{"compound": "GeO₂", "space_group": "P4₂/nmc", "method": "PBE+D3(BJ)", "remark": "doubtful", "length of lattice vector c [Å]": 7.583}
{"compound": "Hf₂CoNi₃Si₄", "space_group": "C222", "method": "rSCAN", "magnetic moment per atom [μ_B/atom]": 0.1}
{"compound": "ScCu₂InO₄", "space_group": "C2/m", "method": "PBEsol", "volume [Å3/atom]": 13}
{"compound": "GaY₂N₃", "space_group": "P3m1", "method": "PBEsol", "remark": "doubtful", "static dielectric constant κ": 15}
{"compound": "alpha-quartz SiO₂", "system": "+1.5% uniaxial strain along [1-100]", "method": "PET-OMAD-S (machine-learned potential)", "volume [Å3/atom]": 13, "lab value": "unstrained SiO2 (P3221): volume = 13.03 Å³/atom (diffraction)"}
{"compound": "SnReS₄", "space_group": "P3m1", "method": "LDA (VWN)", "magnetic moment per atom [μ_B/atom]": 0.1}
{"compound": "TiTaNbN₃", "space_group": "Imm2", "system": "+2.4% shear strain between [010] and [100]", "method": "PET-OMat-S (machine-learned potential)", "energy relative to the unstrained structure [meV per atom]": 1.559, "shear stress component [GPa]": 2.004}
{"compound": "Ga₈Se₇S", "space_group": "Pm", "method": "r2SCAN+D3(BJ)", "ΔE_f [eV per atom]": -0.7}
{"compound": "Ti2SiGe", "space_group": "Pmmm", "system": "+1.6% uniaxial strain along [100]", "method": "LDA", "electronic density of states near the Fermi level (within about 0.2 eV) [states/eV per atom]": 0.575}
{"compound": "HgZn₅S₅Te", "space_group": "P3m1", "method": "optB88-vdW", "volume [Å3/atom]": 23}
{"compound": "MoSTe", "space_group": "R3m", "method": "PET-MAD-S 1.6+D3(BJ) (machine-learned potential)", "volume [Å3/atom]": 21}
{"compound": "stannite Cu₂HgGeS₄", "system": "+2.25% uniaxial strain along [110], other dimensions held", "method": "r2SCAN", "energy relative to the unstrained structure [meV per atom]": 3.627, "uniaxial normal stress (compression negative) [GPa]": 2.790}
{"compound": "Pb₂Si₃C₃Sn₂", "space_group": "R3m", "method": "rVV10", "remark": "doubtful: it includes the strain energy of another functional's geometry", "ΔE_f [eV per atom]": 0.4}
{"compound": "Ag₃Cu₃Pb₂", "space_group": "Pmm2", "method": "PBEsol", "electronic density of states near the Fermi level (within about 0.2 eV) [states/eV per atom]": 0.276}
{"compound": "NiCu", "space_group": "Cmmm", "method": "PBEsol", "remark": "doubtful", "electronic density of states near the Fermi level (within about 0.2 eV) [states/eV per atom]": 0.855}
{"compound": "Ge₃Si₅", "space_group": "Pmm2", "method": "HSE06", "calculated electronic band gap [eV]": 1.1}
{"compound": "NaMgBO₃", "space_group": "C2/c", "system": "-1% uniaxial strain along [100]", "method": "PBE", "electron effective mass [m₀]": 0.46}
{"compound": "MoOS", "space_group": "F4̄3m", "method": "PBEsol", "remark": "doubtful: the gap is so narrow that the bands may be crossed or inverted", "calculated electronic band gap [eV]": 0.1}
{"compound": "TlInI₂", "space_group": "P4/mmm", "method": "LDA", "ΔE_f [eV per atom]": -0.9}
{"compound": "FeCoPtNi₅", "space_group": "P4/mmm", "system": "+1.2% uniaxial strain along [110]", "method": "EAM (force field)", "energy relative to the unstrained structure [meV per atom]": 0.778, "uniaxial normal stress (compression negative) [GPa]": 1.783}
{"compound": "cubic perovskite AlBiO₃", "space_group": "Pm3̄m", "system": "at 10 GPa", "method": "PBE", "calculated minimum vertical band gap [eV]": 2.012}
{"compound": "ZrMoCSi", "space_group": "R3m", "method": "r2SCAN", "ΔE_f [eV per atom]": -0.4}
{"compound": "In3Al5N8", "space_group": "P3m1", "system": "+1.5% uniaxial strain along [0001]", "method": "PET-OMAD-S (machine-learned potential)", "volume [Å3/atom]": 12}
{"compound": "SiGe", "space_group": "P3m1", "method": "PBEsol", "wavenumber of the lowest-lying optical phonon at the Brillouin zone centre (negative if imaginary) [cm^-1]": 53.21}
{"compound": "GeScSbSe₄", "system": "two-dimensional (2D) nanosheet", "method": "rev-vdW-DF2", "remark": "doubtful", "EA [eV]": 5.3}
{"compound": "Li2TaNbO6", "space_group": "R-3", "method": "TPSS", "calculated minimum vertical band gap [eV]": 3.123}
{"compound": "MnCo₂Ge", "space_group": "Fm3̄m", "method": "PBE", "ΔE_f [eV per atom]": -0.3, "lab value": "formation enthalpy = -0.328 eV per atom (give or take 0.031, at 298 K, by direct synthesis calorimetry)"}
{"compound": "NiNb₂O₆", "space_group": "P1̄", "system": "on the lattice of NiV2O6", "method": "PBEsol", "magnetic moment per atom [μ_B/atom]": 0.2}
{"compound": "Ba₂PbTiO₆", "space_group": "Fm3̄m", "method": "PBE", "density ρ [g cm⁻³]": 7.153, "mean distance to the closest neighbouring atom [Å]": 2.197, "a [Å]": 8.344, "mean Pb-site bond distance (CN = 6) [Å]": 2.190}
{"compound": "Cs₃NbO₈", "space_group": "I4̄2m", "method": "LDA", "electron effective mass [m₀]": 1.62}
{"compound": "TiTaNb₅Ru₇", "space_group": "Amm2", "system": "+2% uniaxial strain along [100]", "method": "PBE", "a [Å]": 3.141, "lattice parameter b [Å]": 4.427, "length of lattice vector c [Å]": 32.11, "density ρ [g cm⁻³]": 10.42, "mean distance to the closest neighbouring atom [Å]": 2.668, "minimum first-shell distance around Ru [Å]": 2.576}
{"compound": "Co2NiAl", "space_group": "Pmmm", "method": "WC", "magnetic moment per atom [μ_B/atom]": 0.6}